First-principles data

Co5Ag6Cu in P3m1
functional: BLYP
magnetic moment: 0.7 μB per atom

TiWRu2 in #123
functional: MACE-MPA-0 (machine-learned potential)
elastic constant C44: 122.9 GPa
Poisson's ratio (Voigt–Reuss–Hill average): 0.309
polycrystalline longitudinal sound velocity: 5.973 km/s
polycrystalline transverse sound velocity: 3.141 km/s
elastic Debye temperature θD: 428.7 K

InBN2 in #187
functional: DFT (LDA)
softest optical mode frequency at q = 0 (negative if unstable): -290.2 cm^-1

h-boron nitride, +1.6% uniaxial strain along [11-20], other dimensions held
functional: GFN1-xTB (tight binding)
remark: without LO-TO splitting
highest optical phonon frequency at Γ: 1219 cm^-1
expt.: unstrained BN (hexagonal, P63/mmc): highest zone-centre phonon 1370 cm⁻¹ (Lorentz oscillator parameters from literature infrared data)

CaCu5-type lanthanum pentanickel in #191, at 16 GPa
functional: DFT-PBEsol
N(E) within ~0.2 eV of EF: 1.022 states/eV per atom
degree of spin polarisation around EF: -7.92 %
maximum site-projected spin moment: 0.248 Bohr magnetons

NiCu3 in Cmmm, -1.2% biaxial strain in the (100) plane
functional: PET-OMat-S (machine-learned potential)
ΔE vs. the undeformed cell: 2.783 meV atom⁻¹
avg. in-plane stress (+ = tension): -3.260 GPa

Sb2STe2, nanosheet, +1.2% biaxial strain in its plane
functional: PBE0@PBE
electron affinity: 4.0 eV

MnPtTe2 in #51, +2% uniaxial strain along [100]
functional: DFT-PBEsol
N(E) within ~0.2 eV of EF: 0.669 states/eV per atom
degree of spin polarisation around EF: -19.62 %
maximum site-projected spin moment: 3.221 Bohr magnetons
ΔE vs. the undeformed cell: 2.443 meV atom⁻¹
uniaxial stress (tension positive): 2.016 GPa

BaFe2OS2 in #59
functional: DFT-PBEsol
magnetic moment: 1.3 μB per atom

HfTi3O8 in Immm
functional: DFT (r2SCAN)
calculated minimum direct energy gap: 2.588 eV

Lu4PdCd in #216, on the lattice of Lu4NiCd
functional: DFT-PBEsol
N(E) within ~0.4 eV of EF: 0.836 states/eV per atom

ZrMoCS in #187, +1% biaxial strain in the (0001) plane, other dimensions held
functional: AM05
N(E) within ~0.4 eV of EF: 0.521 states/eV per atom

RuNi3Si2 in #164
functional: SevenNet-0 (machine-learned potential)
elastic constant C44: 47.66 GPa

ZrSiO4 in Ima2, at 3 GPa
functional: DFT-PBEsol
average electron effective mass: 1.17 m0

BAlSbAs in P1
functional: DFT-PBEsol
theoretical density: 4.753 g cm⁻³
average nearest-neighbor distance ⟨dNN⟩: 2.233 Å
a: 7.366 Å
b-axis lattice constant: 7.517 Å
c: 7.711 Å

AlB3N4 in #44, at 2 GPa
functional: r2SCAN+rVV10
atomic volume: 9 Å³ per atom